KEuGeS4 (P21): calculated and measured properties

Volume
- calculated, DFT (PBEsol): 25.29 Å³/atom
- calculated, r2SCAN0: 26 Å³/atom
- calculated, RPBE: 29.53 Å³/atom
- calculated, r2SCAN+rVV10: 25.57 Å³/atom
- calculated, r2SCAN+D4: 25.89 Å³/atom
- calculated, vdW-DF-cx: 25.16 Å³/atom
- calculated, DFT (PBE): 27.34 Å³/atom
- calculated, DFT-LDA: 23.27 Å³/atom
- calculated, optB88-vdW: 25.75 Å³/atom
- calculated, HSE06+D3: 24.33 Å³/atom
- calculated, B3LYP: 28.33 Å³/atom
- calculated, revPBE+D3: 24.76 Å³/atom
- calculated, PBE0: 26.59 Å³/atom
- calculated, BEEF-vdW: 27.71 Å³/atom
- experiment: 25.33 Å³/atom (167 K, diffraction)

Band gap
- calculated, PBEsol with Hubbard-I f levels, on the r2SCAN+rVV10 structure: 1.10 eV
- calculated, BEEF-vdW: 0.00 eV
- calculated, DFT (PBE): 0.00 eV
- calculated, HSE06+D3: 0.97 eV
- calculated, DFT-LDA: 0.00 eV
- calculated, vdW-DF3-opt2: 0.00 eV
- calculated, HISS, on the r2SCAN+rVV10 structure: 1.64 eV
- calculated, PBE0: 1.74 eV
- calculated, rVV10: 0.00 eV
- calculated, HSEsol: 0.97 eV
- calculated, vdW-DF2: 0.00 eV
- calculated, hybrid DFT (HSE06): 0.78 eV
- calculated, revPBE: 0.00 eV
- calculated, DFT (r2SCAN): 0.00 eV
- experiment: 1.71 eV